Calculated properties

r2SCAN meta-GGA run on tetragonal Ti2VSi2 (space group P4/mbm), under uniaxial strain of +0.5% in the [110] direction finished: electronic density of states near the Fermi level (within about 0.2 eV) = 0.496 states/eV per atom, total energy per atom referenced to zero strain = 0.343 meV per atom, longitudinal stress in uniaxial tension (+) or compression (−) = 1.395 GPa
PET-MAD-S 1.6 (machine-learned potential) run on tetragonal CaF2 (space group P42/mnm) finished: V/N = 15.9 A^3/atom [experiment: CaF2 (Fm-3m): volume = 13.58 Å³/atom (diffraction)]
r2SCAN meta-GGA run on rhombohedral ordered CdS0.4Se0.2Te0.4 (space group R3m) finished: V/N = 29.8 A^3/atom
MACE-MPA-0 (machine-learned potential) run on orthorhombic ZrGeO4 (space group Cmmm), biaxially strained by +0.75% in the (001) plane finished: total energy per atom referenced to zero strain = 1.223 meV per atom, direction-averaged in-plane stress σip (positive for tension) = 2.248 GPa
PET-OMAD-S (machine-learned potential) run on trigonal ordered Sr0.5Ca0.5ZnSn (space group P3m1) finished: V/N = 24.2 A^3/atom
HSE06+D3 run on trigonal MoCl6 (space group P-31m), under an applied pressure of 1 GPa (remark: without LO-TO splitting) finished: ω_max(Γ) = 406 cm^-1
HSE06 hybrid DFT run on BeCdSi2P4 (space group I-4), on the lattice of BeZnSi2P4 finished: calculated smallest direct gap = 1.989 eV
r2SCAN meta-GGA run on HfAuGa (space group F-43m), +2% biaxial strain in the (001) plane finished: total energy per atom referenced to zero strain = 8.138 meV per atom, direction-averaged in-plane stress σip (positive for tension) = 3.280 GPa